A (100)-oriented surface of ordered Mg0.4Zn0.6S in Imm2, orthorhombic (3.9 Å film) was studied in DFT-LDA, where its electron affinity equals 3.41 eV. Within N12-SX, a (110)-oriented surface of Cs2LuAgF6 in Fm-3m, cubic (6.4 Å film) is found to have a theoretical smallest direct gap of 4.134 eV. A (001)-oriented surface of Ta2AlO6 in P42/mnm, tetragonal (8.9 Å film) was studied in optB88-vdW (remark: doubtful: it includes the strain energy of another functional's geometry), where its surface energy equals 2.34 J/m². Within GGA-PBEsol, SrNbO3 in R-3c, rhombohedral (remark: doubtful) is found to have a density of states within about 0.4 eV of the Fermi level of 0.293 states/eV per atom. Within GGA-PBEsol, a (11-20)-oriented surface of Zr4GeC2As in P-6m2, hexagonal (6.7 Å film) is found to have a work function of 3.30 eV. Within vdW-DF3-opt2, the (100) surface of Ge3Si2C in I-4m2 (3.7 Å film, hydrogen-capped) is found to have an electron affinity of 3.70 eV. A (0001)-oriented surface of Sc2Hf2Zr in R-3m, rhombohedral (13.0 Å film) was studied in GGA-PBEsol, where its surface energy equals 2.03 J/m². Within GGA-PBEsol, a (100)-oriented surface of LiEuO2 in Pnma, orthorhombic (5.6 Å film) is found to have a work function of 3.85 eV. Within r²SCAN, a (100)-oriented surface of Ni2AuCu in I-4m2, tetragonal (3.7 Å film) is found to have a density of states within about 0.2 eV of the Fermi level of 0.664 states/eV per atom, a spin polarisation near the Fermi level of -51.58 % and a largest spin moment on one atom of 0.850 μB. wolframite-type nickel(II) molybdate was studied in LAK (remark: not the ground state), where its largest spin moment on one atom equals 1.669 μB. Experimentally, NiMoO4 (C2/m) has an ordered moment of 1.45 μB (for Ni, 1.5 K, neutron powder diffraction). Within GGA-PBEsol, a (100)-oriented surface of Co2AgCu in I4/mmm, tetragonal (7.1 Å film) is found to have a density of states within about 0.2 eV of the Fermi level of 1.121 states/eV per atom, a spin polarisation near the Fermi level of -76.93 % and a largest spin moment on one atom of 1.879 μB. A (101)-oriented surface of Ni4Au3 in I4/mmm, tetragonal (8.2 Å film) was studied in GGA-PBEsol, where its density of states within about 0.2 eV of the Fermi level equals 1.395 states/eV per atom, its spin polarisation near the Fermi level equals -71.67 % and its largest spin moment on one atom equals 0.710 μB.